Simulation summary

Task: estimate the DFT (PBE) result for hexagonal CsPt3 (space group P6_3/mmc).
Answer: heat of formation -0.15 eV atom⁻¹

Q: What does DFT (r2SCAN) give for orthorhombic LiIn(CN2)2 (space group Pbcn)?
A: The crystallographic density D_x is 3.54 g/cm^3, the energy relative to competing phases is -23 meV per atom and the atomization energy per atom is 5.09 eV atom⁻¹.

Task: estimate the DFT (r2SCAN) result for tetragonal AcGaGe (space group I-4m2).
Answer: heat of formation -0.77 eV atom⁻¹

Q: What does DFT (r2SCAN) give for the orthorhombic AgHg(100) surface (space group Pmma)?
A: The surface energy γ is 0.57 J/m².

Task: estimate the DFT (PBE) result for the cubic Hf3Al(110) surface (space group Pm-3m) (alternative termination).
Answer: surface energy γ 1.99 J/m²

Task: estimate the r²SCAN+rVV10 result for monoclinic Ca2P2Se6 (space group P2_1/c).
Answer: heat of formation -1.06 eV atom⁻¹

Q: What does PBEsol give for C: diamond with 1 S, 2 Si and 1 H added, and 3 C removed, in charge state −1, structure 78d255?
A: The ΔE vs. initial structure is -0.92 eV.

Q: What does PBE-D3(BJ) give for AlAsO4 (ATO, 420 K, 8 bar)?
A: The energy with respect to the quartz polymorph is 10.9 kJ/mol per T.

Q: What does HSE06 defect energies with PBEsol corrections give for Cu2O:Li ([Li] = 10^16.6 cm⁻³, growth temperature 750 °C, anion share 0.8)?
A: The acceptor level above the valence band maximum is 0.145 eV and the log₁₀(compensating charge density/cm⁻³) is 12.73.

Q: What does r²SCAN+rVV10 give for ThAu2 (space group P6/mmm)?
A: The cell volume per atom is 22.3 A^3/atom.
When it is measured, the volume is 22.06 Å³/atom (diffraction).

Q: What does hybrid DFT (HSE06) give for orthorhombic CsBe2BS4 (space group Ima2)?
A: The calculated smallest direct gap is 4.25 eV.

Q: What does DFT (r2SCAN) give for tetragonal ordered Ta0.8Nb0.2C (space group I4/m) (species: H2 O2)?
A: The −ΔE_rxn for H2 uptake is 0.47 eV per molecule, the gravimetric H2 uptake in the first step is 0.23 %, the −ΔE_rxn for O2 uptake is 7.55 eV per molecule and the gravimetric O2 uptake in the first step is 13.7 %.

Q: What does r²SCAN+rVV10 give for cubic ThB (space group Fm-3m)?
A: The heat of formation is 0.05 eV atom⁻¹.

Q: What does r²SCAN (on a learned potential's structures, which DFT didn't relax again where its forces were small, with any size correction from that potential's own relaxations) give for orthorhombic MgCoAlO4 (space group Imma) (ion: Mg, by: vacancy, directions: 3)?
A: The migration barrier E_m for 3D Mg diffusion by the vacancy mechanism is 1.07 eV.

Q: What does r²SCAN+rVV10 give for hexagonal YRh3B2 (space group P6/mmm)?
A: The calculated E_gap is 0.00 eV.

Task: estimate the DFT (r2SCAN) result for tetragonal Nd3Lu4Mg13 (space group P4/mmm).
Answer: heat of formation -0.10 eV atom⁻¹

Task: estimate the DFT (PBE) result for the TaC–HfO2–SiO2 trilayer (HfO2 thickness 1.8 nm, SiO2 thickness 0.7 nm, cap-plane Ti count 1, O-plane N count 2).
Answer: interface separation work (W_sep) 5.55 J/m²

Q: What does r²SCAN+rVV10 give for Au2WTe4 (space group I-42m)?
A: The heat of formation is 0.02 eV atom⁻¹.

Task: estimate the HSE06, with the vacuum from r²SCAN+rVV10 result for the (10-1) surface of In2AlTeI3 (space group P21).
Answer: ionization energy (HSE06) 4.98 eV and electron affinity χ calculated with HSE06 3.21 eV

Q: What does RPBE give for the (111) surface of NpAl2Si (space group P4/mmm)?
A: The RPBE-calculated hydrogen adsorption energy ΔE_H* is -0.30 eV, the adsorption energy of CO calculated with the RPBE functional is -0.93 eV and the RPBE ΔΔE_ads (H − CO) is 0.63 eV.

Q: What does HSE (33% exact exchange) defect energies in mass action give for CuI:Zn ([Zn] = 10^16 cm⁻³, growth temperature 350 °C, anion share 0.69)?
A: The log10 p (cm^-3) is 19.93.

Q: What does PBEsol give for Si: silicon with 2 B and 1 F added, and 1 Si removed, in charge state −1, structure 96be7a?
A: The ΔE vs. initial structure is -1.49 eV.

Q: What does DFT (r2SCAN) give for HoCuP2 (space group P4/nmm) (remark: 4f moments left out)?
A: The magnetization M is 0.00 Bohr magnetons per atom.

Q: What does ΔSCF with PBEsol give for {Lu12}[Al7Sc1](Ga8Al4)O48:Ce?
A: The luminescence energy is 2.716 eV.

Task: estimate the DFT (PBE) result for the hexagonal Y5Pb3(0001) surface (space group P6_3/mcm).
Answer: WF 2.74 eV

Q: What does DFT (r2SCAN) give for Bi2MgTiO6 (space group P21/c)?
A: The cell volume per atom is 12.1 A^3/atom.

Task: estimate the DFT (r2SCAN) result for monoclinic NaAlGe3O8 (space group Cm).
Answer: calculated E_gap 3.73 eV

Task: estimate the DFT (r2SCAN) result for PrPt3 (space group Pm-3m).
Answer: heat of formation -0.87 eV atom⁻¹

Q: What does PBEsol give for HfO2: monoclinic HfO2 with 1 O and 3 H added, in charge state −1, structure b6a650?
A: The ΔE vs. initial structure is -1.99 eV.

Q: What does HSE (32% exact exchange) give for S-doped Al48N48 under −1% strain?
A: The energy above the strain-free binary end members is 14 meV per cation.

Task: estimate the DFT (r2SCAN) result for orthorhombic LaInS3 (space group Pnma).
Answer: calculated E_gap 1.34 eV

Task: estimate the r²SCAN+rVV10 result for tetragonal ZrGeO4 (space group I4_1/a).
Answer: cell volume per atom 10.4 A^3/atom
As measured, it has a volume of 10.41 Å³/atom (diffraction).